Task: estimate the r2SCAN meta-GGA result for AlNi2Cu3 [P6/mmm].
Answer: density 7.427 g/cm³, mean distance to the nearest neighbour 2.404 Å, lattice constant a 4.595 Å, lattice constant c 4.097 Å and mean distance from the Al site to its 6 nearest neighbours 2.653 Å

Q: What does r2SCAN meta-GGA give for CsKBiF6 [P3m1]?
A: The density is 4.993 g/cm³, the mean distance to the nearest neighbour is 2.308 Å, the lattice constant a is 6.400 Å, the lattice constant c is 4.640 Å, the mean distance from Cs to its 12 nearest neighbours is 3.141 Å and the mean distance from K to its 12 nearest neighbours is 3.052 Å.

Task: estimate the r2SCAN meta-GGA result for AlV3O6 [R3] (remark: not the ground state).
Answer: density 4.747 g/cm³, mean distance to the nearest neighbour 1.925 Å, lattice constant a 4.945 Å, lattice constant c 13.67 Å and mean distance from the Al site to its 6 nearest neighbours 1.922 Å

Q: What does r2SCAN meta-GGA give for Be2Zn3S3Te2 [R3m]?
A: The density is 4.505 g/cm³, the mean distance to the nearest neighbour is 2.295 Å, the lattice constant a is 3.886 Å, the lattice constant c is 47.83 Å and the mean distance from the Be site to its 4 nearest neighbours is 2.339 Å.

Task: estimate the r2SCAN meta-GGA result for Ag2YInI6 [R3].
Answer: density 5.158 g/cm³, mean distance to the nearest neighbour 3.083 Å, lattice constant a 7.803 Å, lattice constant c 21.63 Å and mean distance from Ag to its 6 nearest neighbours 3.093 Å

Task: estimate the rVV10 result for cubic GeTe [Fm-3m].
Answer: density 5.884 g/cm³, mean distance to the nearest neighbour 3.046 Å, lattice constant a 6.091 Å and mean distance from the Te site to its 3 nearest neighbours 3.046 Å
As measured, it has a density of 6.16 g/cm³ (cubic, 298 K) and a = 6 Å (cubic rock-salt).

Task: estimate the r²SCAN+D3(BJ) result for MgSnS3 [R-3].
Answer: density 3.828 g/cm³, mean distance to the nearest neighbour 2.520 Å, lattice constant a 6.429 Å, lattice constant c 17.39 Å and mean distance from the Mg site to its 3 nearest neighbours 2.521 Å

Q: What does r2SCAN meta-GGA give for VBiTe [Pmn21] (remark: not the ground state)?
A: The density is 8.114 g/cm³, the mean distance to the nearest neighbour is 2.766 Å, the lattice constant a is 3.732 Å, the lattice constant b is 6.029 Å, the lattice constant c is 7.050 Å and the mean distance from the V site to its 6 nearest neighbours is 2.817 Å.

Q: What does r²SCAN+rVV10 give for ZrHfS3Te [P3m1]?
A: The density is 5.482 g/cm³, the mean distance to the nearest neighbour is 2.610 Å, the lattice constant a is 3.725 Å, the lattice constant c is 12.44 Å and the mean distance from the Hf site to its 6 nearest neighbours is 2.564 Å.

Q: What does r2SCAN meta-GGA give for Be4SiC3N8 [C2]?
A: The density is 2.224 g/cm³, the mean distance to the nearest neighbour is 1.376 Å, the lattice constant a is 9.217 Å, the lattice constant b is 7.357 Å, the lattice constant c is 5.073 Å and the β of the conventional cell is 112.9 °.

Task: estimate the r2SCAN meta-GGA result for KBaHf2O6 [Fm-3m].
Answer: density 7.234 g/cm³ and mean distance from the Hf site to its 6 nearest neighbours 2.082 Å

Task: estimate the r2SCAN meta-GGA result for Al3GaN4 [P-4m2].
Answer: density 4.025 g/cm³, mean distance to the nearest neighbour 1.898 Å, lattice constant a 3.115 Å, lattice constant c 8.787 Å and mean distance from the Al site to its 4 nearest neighbours 1.893 Å

Task: estimate the GGA-PBEsol result for Ba2ErTaO6 [Fm-3m].
Answer: density 8.092 g/cm³, mean distance to the nearest neighbour 2.206 Å, lattice constant a 8.387 Å and mean distance from the Ta site to its 6 nearest neighbours 1.989 Å
When Ba2ErTaO6 (Fm-3m) is measured, a = 8.422 Å (experimental value quoted from Mukherjee).

Task: estimate the GGA-PBEsol result for MnCo [Pmma].
Answer: density 9.388 g/cm³, mean distance to the nearest neighbour 2.404 Å, lattice constant a 3.892 Å, lattice constant b 2.425 Å, lattice constant c 4.268 Å and mean distance from the Co site to its 12 nearest neighbours 2.424 Å

Q: What does r2SCAN meta-GGA give for SnGe2Si6C [Cm]?
A: The density is 3.734 g/cm³, the mean distance to the nearest neighbour is 2.232 Å, the lattice constant a is 12.65 Å, the lattice constant b is 3.822 Å, the lattice constant c is 9.364 Å and the β of the conventional cell is 119.2 °.

Q: What does HSE06 hybrid DFT give for Li2V2Se5S [P1]?
A: The density is 3.503 g/cm³, the mean distance to the nearest neighbour is 2.263 Å, the lattice constant a is 6.712 Å, the lattice constant b is 6.688 Å, the lattice constant c is 6.971 Å and the mean distance from Se to its nearest neighbour is 2.267 Å.

Task: estimate the r2SCAN meta-GGA result for InGa2Al3As6 [P3m1].
Answer: density 4.577 g/cm³, mean distance to the nearest neighbour 2.473 Å, lattice constant a 4.049 Å, lattice constant c 20.05 Å and mean distance from the As site to its 4 nearest neighbours 2.490 Å

Task: estimate the r2SCAN meta-GGA result for MnAgZnIn [P4mm].
Answer: density 8.424 g/cm³, mean distance to the nearest neighbour 2.726 Å, lattice constant a 3.089 Å, lattice constant c 7.087 Å and mean distance from the Mn site to its 13 nearest neighbours 2.893 Å

Q: What does r2SCAN meta-GGA give for antiperovskite Co3InN?
A: The density is 9.095 g/cm³, the mean distance to the nearest neighbour is 2.069 Å, the lattice constant a is 3.821 Å and the mean distance from the In site to its 12 nearest neighbours is 2.702 Å.
As measured, it has a = 3.854 Å (powder diffraction).

Q: What does r2SCAN meta-GGA give for HfTiMoPt [I4/mmm]?
A: The density is 12.74 g/cm³, the mean distance to the nearest neighbour is 2.778 Å, the lattice constant a is 4.606 Å, the lattice constant c is 12.71 Å, the mean distance from Hf to its 14 nearest neighbours is 2.980 Å and the mean distance from Ti to its 14 nearest neighbours is 2.987 Å.

Q: What does r2SCAN meta-GGA give for SrZrAg2Zn2 [P-3m1]?
A: The density is 6.604 g/cm³, the mean distance to the nearest neighbour is 2.822 Å, the lattice constant a is 4.553 Å, the lattice constant c is 7.360 Å and the mean distance from the Ag site to its 7 nearest neighbours is 2.806 Å.

Task: estimate the r2SCAN meta-GGA result for In5Ga2Sb3As4 [R3m].
Answer: density 5.520 g/cm³, mean distance to the nearest neighbour 2.634 Å, lattice constant a 4.371 Å, lattice constant c 75.19 Å and mean distance from the Sb site to its 4 nearest neighbours 2.739 Å

Q: What does r2SCAN meta-GGA give for MgCaO2 [R-3m]?
A: The density is 3.484 g/cm³, the mean distance to the nearest neighbour is 2.222 Å, the lattice constant a is 3.187 Å, the lattice constant c is 15.67 Å and the mean distance from the Ca site to its 6 nearest neighbours is 2.332 Å.

Q: What does r2SCAN meta-GGA give for Hf2Nb2In [I4/mmm]?
A: The density is 10.78 g/cm³, the mean distance to the nearest neighbour is 2.935 Å, the lattice constant a is 3.433 Å, the lattice constant c is 17.19 Å and the mean distance from the In site to its 8 nearest neighbours is 3.066 Å.

Task: estimate the HSE06 hybrid DFT result for CdZnSi2Sb2P2 [C2].
Answer: density 4.619 g/cm³, mean distance to the nearest neighbour 2.418 Å, lattice constant a 8.262 Å, lattice constant b 11.29 Å, lattice constant c 5.780 Å and β of the conventional cell 134.0 °

Task: estimate the r2SCAN meta-GGA result for ZnCd4S4Te [I-4].
Answer: density 4.982 g/cm³, mean distance to the nearest neighbour 2.477 Å, lattice constant a 9.330 Å, lattice constant c 5.903 Å and mean distance from the Cd site to its 4 nearest neighbours 2.616 Å

Task: estimate the GGA-PBEsol result for WN [Pnma].
Answer: density 16.43 g/cm³, mean distance to the nearest neighbour 2.158 Å, lattice constant a 5.742 Å, lattice constant b 2.831 Å, lattice constant c 4.921 Å and shortest distance from W to another atom 2.158 Å
When WN (phase not stated) is measured, the density is 15940 kg/m³.

Q: What does r2SCAN meta-GGA give for TaN [Cmcm]?
A: The density is 15.07 g/cm³, the mean distance to the nearest neighbour is 2.230 Å, the lattice constant a is 2.897 Å, the lattice constant b is 5.033 Å, the lattice constant c is 5.893 Å and the mean distance from the Ta site to its 6 nearest neighbours is 2.231 Å.
When TaN (hexagonal) is measured, the density is 13.7 g/cm³ (298 K).

Task: estimate the r2SCAN meta-GGA result for Ca4TeSe3 [R-3m].
Answer: density 3.943 g/cm³, mean distance to the nearest neighbour 3.006 Å, lattice constant a 4.272 Å, lattice constant c 41.97 Å and mean distance from the Ca site to its 6 nearest neighbours 3.024 Å

Q: What does r2SCAN meta-GGA give for Ti3Ni2Zn3 [P-62m]?
A: The density is 6.657 g/cm³, the mean distance to the nearest neighbour is 2.532 Å, the lattice constant a is 6.588 Å, the lattice constant c is 3.034 Å and the mean distance from the Zn site to its 12 nearest neighbours is 2.784 Å.

Q: What does r2SCAN meta-GGA give for FrBiCl6 [R-3]?
A: The density is 4.114 g/cm³, the mean distance to the nearest neighbour is 2.657 Å, the lattice constant a is 9.879 Å, the lattice constant c is 9.237 Å and the mean distance from the Cl site to its first shell of neighbours is 2.501 Å.

Task: estimate the r2SCAN meta-GGA result for In4GaP2Sb3 [R3m].
Answer: density 5.287 g/cm³, mean distance to the nearest neighbour 2.639 Å, lattice constant a 4.391 Å, lattice constant c 53.97 Å and mean distance from the P site to its 4 nearest neighbours 2.624 Å